First-principles data

Ga2Al3P3Sb2 (Cm) by LDA => calculated widest gap near the Fermi level 0.581 eV, calculated gap between filled and empty levels 0.581 eV
BaAgSb (P6_3/mmc) by HSE06 => calculated widest gap near the Fermi level 0.541 eV, calculated gap between filled and empty levels 0.541 eV
Sr3ScRhO6 (R-3c), Sr-site In, 1 in every 12 substituted by B3LYP => calculated widest gap near the Fermi level 1.723 eV, calculated gap between filled and empty levels 1.339 eV, net spin moment of the cell 1 μB, largest spin moment on one atom 0.232 μB
SnZrCl6 (R-3) by BEEF-vdW => calculated widest gap near the Fermi level 2.547 eV, calculated gap between filled and empty levels 2.547 eV
CuPN2 (I-42d), Rh substituting for P, 10% Rh by HSE06 => calculated widest gap near the Fermi level 1.674 eV, calculated gap between filled and empty levels 1.232 eV
Al7As4Sb3 (Imm2), neutral Sb antisite on the As site (site 1 of 2), 70-site supercell by HISS => calculated widest gap near the Fermi level 1.653 eV, calculated gap between filled and empty levels 1.653 eV [expt.: Al7As4Sb3 (alloy, F-43m): band gap = 1.64 eV (film, photocurrent spectrum)]
mercuric iodide (HgI2), Hg-site Al in a sheet, 1 in every 8 substituted by HSE06 => calculated widest gap near the Fermi level 2.214 eV, calculated gap between filled and empty levels 0.000 eV
FeAs2O (Pmc2_1) by GW (G0W0 from r²SCAN) (remark: doubtful: the step to a band edge, which was taken from another method's bands, may not hold here) => calculated widest gap near the Fermi level 0.611 eV